Computed values

C₁₈Nb₁₃Yb₆ [R-3], H interstitial (Hᵢ) by DFT (LDA) -> single-atom hydrogen binding energy in the host 1.65 eV, ΔV on adding one H atom 0.4 Å³, change in total magnetic moment of the cell on adding one H atom 0.00 μ_B
O₇P₂Zn₂ [C2/c] by DFT-HSE06 -> calculated lowest direct bandgap 5.88 eV, mass density 4.03 g/cc, energy relative to the most stable decomposition products 20 meV per atom; vs experiment: density 4.13 g/cm³ (α, single crystal, X-ray density, X-ray diffraction)
Ca₃Hg₃Sb₄ [I-43d] by DFT-r2SCAN -> formation energy -0.61 eV per atom
I₂Lu [P-3m1] by r2SCAN+D4 -> shear modulus G 10 GPa, E 26 GPa
FeN₂Si [Cc] by DFT-r2SCAN -> formation energy -0.73 eV per atom
γ-BLiO₂ by DFT-r2SCAN -> average volume per atom 7.1 A^3/atom; vs experiment: BLiO2 (P21/c): volume 9.26 Å³/atom (diffraction)
Ba₄Sb₂Te [Cc] by r2SCAN+rVV10 -> shear modulus G 19 GPa, E 48 GPa
Lu₂NiSn₆(151) surface [Cmmm], spin-paired calculation by DFT-r2SCAN -> surface energy per unit area 0.88 J/m2